Calculated properties

| formula | symmetry | system | functional | remark | result | measured |
|---|---|---|---|---|---|---|
| tetragonal Cd<sub>2</sub>Cs<sub>2</sub>F<sub>4</sub>BrCl | I4mm | keeping the Rb<sub>2</sub>Cd<sub>2</sub>F<sub>4</sub>BrCl lattice | r2SCAN | - | frequency of the lowest Γ-point optical mode (negative values denote imaginary frequencies) 43.58 1/cm; one-third of the trace of the high-frequency dielectric tensor 2.631; long-wavelength refractive index n<sub>∞</sub> averaged over polarisation directions 1.622; birefringence n<sub>∥</sub> − n<sub>⊥</sub> relative to the optic axis 0.028 | - |
| trigonal Mg<sub>3</sub>SSe<sub>2</sub> | P3m1 | - | r2SCAN+D3(BJ)-ATM | without LO-TO splitting | ω<sub>max</sub>(Γ) 388 1/cm | - |
| orthorhombic Ni<sub>2</sub>AuCa<sub>2</sub> | Immm | keeping the Ca<sub>2</sub>RhNi<sub>2</sub> lattice | PBEsol | - | total EPC strength λ 0.195; electron MFP at 300 K 11.29 nm | - |
| InMgF3 | Pm-3m | - | HSE06 | - | calculated VBM–CBM gap 3.7 eV | - |
| orthorhombic Al<sub>2</sub>Mn<sub>2</sub>SiGe | Imma | - | LDA | doubtful: it includes the strain energy of another functional's geometry | ΔE<sub>mix</sub> vs. P4/nmm MnAlGe and P4/nmm MnAlSi 6.256 meV/atom | - |
| tetragonal Sb<sub>4</sub>GaNAs<sub>4</sub> | I-4 | keeping the In<sub>4</sub>GaNAs<sub>4</sub> lattice | PET-OMAD-S (machine-learned potential) | without LO-TO splitting | ω<sub>max</sub>(Γ) 344 1/cm | - |
| hexagonal YLaO<sub>3</sub> | P-6m2 | - | r2SCAN | - | one-third of the trace of the high-frequency dielectric tensor 3.373; long-wavelength refractive index n<sub>∞</sub> averaged over polarisation directions 1.836; birefringence n<sub>∥</sub> − n<sub>⊥</sub> relative to the optic axis 0.223 | - |
| Ba2Sr2CuPdO4Se2 | I-4m2 | - | HSE06 | doubtful: the cell and its end members may not have kept one structure | ΔE<sub>mix</sub> vs. I4/mmm BaSrCuO<sub>2</sub>Se and I4/mmm BaSrPdO<sub>2</sub>Se 9.265 meV/atom | - |
| hexagonal MoN | P6<sub>3</sub>/mmc | pressurized to 1.5 GPa | TPSS | - | calculated VBM–CBM gap 0.0 eV | MoN (P63mc) at ambient pressure: band gap 0 eV (a metal, no gap) |
| monoclinic TiV<sub>4</sub>O<sub>8</sub> | C2/m | - | r2SCAN | not the ground state | maximum atom-resolved spin moment 1.676 μB | - |
| cubic GaPO<sub>4</sub> | F-43m | - | MS-B86bl | - | volume per atom 19 Å3/atom | GaPO4 (P3121): volume 12.60 Å³/atom (173 K, diffraction) |
| zinc-blende ZnS | - | +1% biaxial strain in (111), no Poisson relaxation | PBEsol+D3 | - | energy difference ΔE with respect to the unstrained lattice 1.867 meV/atom; mean in-plane stress σ<sub>∥</sub> (positive = tensile) 1.999 GPa | - |
| trigonal Hf<sub>2</sub>ZrSe<sub>4</sub>Te<sub>2</sub> | P3m1 | - | r2SCAN+rVV10+SOC | - | volume per atom 27 Å3/atom | - |
| monoclinic Mo<sub>3</sub>TaTi<sub>2</sub> | P2/m | - | r2SCAN | - | lattice parameter a 2.816 Å; b 4.346 Å; lattice constant c 7.915 Å; crystal density 9.679 g/cm^3; mean nearest-neighbour distance 2.695 Å; conventional-cell β 91.56 degrees | - |
| tetragonal Ga<sub>2</sub>SiS | I-42d | +2% strain applied along the [100] axis | PBEsol | - | calculated VBM–CBM gap 1.3 eV | - |
| trigonal AlGa<sub>2</sub>BSb<sub>4</sub> | P3m1 | - | rev-vdW-DF2 | - | near-Fermi-level density of states (DOS, window half-width ≈ 0.2 eV) 0.048 states/eV per atom | - |
| monoclinic Ta<sub>4</sub>AsP<sub>3</sub> | Cm | - | r2SCAN | - | E<sub>f</sub> -0.9 eV atom⁻¹ | - |
| MgCdZn2O4 | I-4m2 | +3% biaxial strain in the (001) plane | r2SCAN | - | volume per atom 11 Å3/atom | - |
| orthorhombic AlCuMg | Imma | pressurized to 20 GPa | optB88-vdW | - | volume per atom 13 Å3/atom | - |
| tetragonal ZrNaRb<sub>2</sub>OF<sub>5</sub> | I4mm | - | r2SCAN+D3(BJ)-ATM | - | volume per atom 16 Å3/atom | - |
| Ta2WMo | Fm-3m | - | LDA | - | volume per atom 16 Å3/atom | - |
| orthorhombic TaTiP | Pmmn | keeping the TiVP lattice | HSE06 | - | calculated VBM–CBM gap 0.0 eV | - |
| CsInW2O8 | P-3m1 | - | PBEsol | doubtful | direction-averaged hole mass m<sub>h</sub> (harmonic mean) 3.223 m0 | - |
| tetragonal Ag<sub>3</sub>AuNi<sub>2</sub> | P4/mmm | - | r2SCAN | - | crystal density 11.78 g/cm^3; mean nearest-neighbour distance 2.686 Å; lattice parameter a 2.799 Å; lattice constant c 11.48 Å; mean first-shell distance ⟨R⟩ for the Ag site 2.850 Å | - |